Co3Ta (02-21) surface (space group R-3m, #166)
functional: r2SCAN
work function Φ: 4.71 eV

Sb3AsTe6 (space group Cm, #8)
functional: HSE06
calculated direct band gap: 0.58 eV
calculated band-gap energy (incl. SOC): 0.22 eV

ZrTa3C4 (space group I4/mmm)
functional: the Boltzmann equation for a metal (r2SCAN, scaled by Ziman's formula, with PBEsol's spin-orbit correction)
Ziman resistivity ρe-ph at T = 77 K (r²SCAN plus SOC correction, if any): 3.37 μΩ-cm

V4Zn2O9 (space group P-1, #2)
functional: r2SCAN+U
D_calc: 5.26 g/cm³
E_compound − E_competing phases: 59 meV/atom

ZnHf5Sb3 (10-10) surface (space group P63/mcm, #193)
functional: r2SCAN
work function Φ: 4.20 eV

Co2Fe6Mn (space group C2/m, #12)
functional: r2SCAN
magnetic moment per atom: 2.55 μB/atom

Ti3HfO8 (space group P-1, #2)
functional: HSE06
calculated energy band gap: 4.06 eV

Ag2CaSiSe4 (space group I222, #23)
functional: r2SCAN+rVV10
magnetic moment per atom: 0.00 μB/atom

double perovskite CoSr2TeO6
functional: r2SCAN+U
bulk elastic modulus: 139 GPa

InAsSe (space group C2/m, #12)
functional: r2SCAN+rVV10
D_calc: 5.56 g/cm³
E_compound − E_competing phases: 101 meV/atom
cohesive energy Ec: 3.16 eV/atom

ZnK2Si2O6 (111) surface (space group C2221, #20)
functional: r2SCAN
E_surf: 0.80 J/m2

VSbO5 (space group C2/c)
functional: r2SCAN+U
volume: 13.8 A^3/atom

SnBe2SiP4 (space group I-4, #82)
functional: r2SCAN
LTC in the direction of easiest heat flow at 300 K from the phonon Boltzmann equation at the r2SCAN level: 46.22 W/m-K

silver metagermanate (space group P212121, #19)
functional: G0W0@r2SCAN, with spin-orbit coupling where it matters, averaged at 300 K, over all directions
average electron effective mass (G0W0): 0.391 m₀

orthorhombic perovskite yttrium indate
functional: HSE06
calculated direct band gap: 4.30 eV
calculated band-gap energy (incl. SOC): 4.30 eV
D_calc: 6.49 g/cm³
E_compound − E_competing phases: 57 meV/atom
measured: YInO3 (P63cm): band gap 3.8 eV (powder, diffuse reflectance edge)

Zn2BaSi2O7 (221) surface (space group Cmcm, #63)
functional: r2SCAN
remark: perhaps lowered by a distortion
E_surf: 0.89 J/m2

Cd2Na13 (space group P-1, #2)
functional: r2SCAN+rVV10
width of the spectral range with hyperbolic behavior: 0.00 eV
chroma C*: 1
lightness L*: 96
color coordinate a*: 0.00
b*: 1
lowest plasma energy Ep over electric-field directions: 4.04 eV

ScAgBa2O4 (space group P4/mmm, #123)
functional: r2SCAN
formation energy from the elements: -2.72 eV/atom

tetrapalladium sulfide (space group P-421c, #114)
functional: r2SCAN
magnetic moment per atom: 0.00 μB/atom

SnPdCs (space group Pnma, #62)
functional: r2SCAN+rVV10
transport spin polarisation Pt (negative for minority spin): 0.00 %
r.m.s. velocity on the Fermi surface: 7.15 10⁵ m/s
minimum directional plasma frequency: 0.42 eV
resistivity scaling figure of merit ρ0 × λ: 43.1 10⁻¹⁶ Ω m²
best-axis ρλ product: 21.7 10⁻¹⁶ Ω m²
Drude plasma frequency for E ∥ a: 0.42 eV

TiGd4O4Se4 (space group C2/m, #12)
functional: r2SCAN
bulk elastic modulus: 78 GPa

IrVO5 (space group C2/c), double counting: following, kelvin: 600, wavelength: 365
functional: r2SCAN+DMFT at 600 K with no U on the anions
calculated paramagnetic-state gap in the dynamical mean-field theory calculation of optical properties: 0.0 eV
DMFT reflectance at 365 nm: 26 %
DMFT absorption coefficient at 365 nm: 42.0 per μm
DMFT optical conductivity integrated up to 0.5 eV, normalized to the band-structure value: 100 %
solar absorptivity of the planar metal surface from dynamical mean-field theory: 66 %
T_vis of a 10 nm metal film from DMFT: 67 %

PdNi2Si4 (space group C2/m, #12), spin-orbit: if heavy
functional: isotropic Eliashberg theory in r2SCAN
superconducting critical temperature Tc from the isotropic Eliashberg equations: 0.0 K

Pd3Mo (space group R-3m, #166)
functional: r2SCAN
formation energy from the elements: -0.03 eV/atom